First-principles data

HfN (P63/mmc) by GGA-PBEsol → unit-cell parameter a 3.120 Å, lattice parameter c 5.379 Å, volumetric mass density 14.10 g/cc, avg. NN distance r_NN 2.248 Å, shortest Hf nearest-neighbor distance 2.248 Å; vs observed: HfN (Fm-3m): density 13.84 g/cm³
MgZn2O3 (P2/m) by rigid-ion Morse (force field) → cell volume per atom 9.2 Å3/atom
LiNbO3-type magnesium metasilicate, -2.4% strain along the [11̄00] axis, no transverse cell relaxation by rigid-ion Morse (force field) (remark: without LO-TO splitting) → ω_max(Γ) 973 cm^-1; vs observed: unstrained MgSiO3 (R-3): highest zone-centre phonon 802 cm⁻¹ (powder, 293 K, Raman spectroscopy)
PbGe₃Si₂N₈ (Pm), under uniaxial strain of -1.2% in the [010] direction by GGA-PBE → strain energy E_s 2.029 meV per atom, tension-positive uniaxial stress -4.121 GPa
AlGa₂Sb₃ (I4̄m2) by HSE06@PBE → calculated lowest direct band-gap energy E_dir 1.022 eV
spinel zinc indate, under uniaxial strain of -1.2% in the [001] direction by WC → cell volume per atom 12.9 Å3/atom
AgGeVO₅ (C2/c) by PBE+U → unit-cell parameter a 6.677 Å, lattice parameter b 9.019 Å, lattice parameter c 7.177 Å, conventional unit cell angle β 114.5 deg
CsCl-type ErZn by r²SCAN → net magnetic moment μ 1.44 μ_B/atom
Al₂InScN₄ (I4̄), (001)-plane biaxial strain: -2% by GGA-PBEsol → cell volume per atom 12.3 Å3/atom
Sn₃Ag₁₁NiSb (Pm) by GGA-PBEsol → ΔH_f -0.01 eV/atom
silicon dioxide (P6₂22) by GGA-PBEsol (remark: doubtful) → directionally averaged hole effective mass (harmonic mean) 2.969 m0
wurtzite SiGe, under uniaxial strain of -4.5% in the [112̄0] direction by GFN1-xTB (tight binding) → strain energy E_s 17.76 meV per atom, tension-positive uniaxial stress -5.604 GPa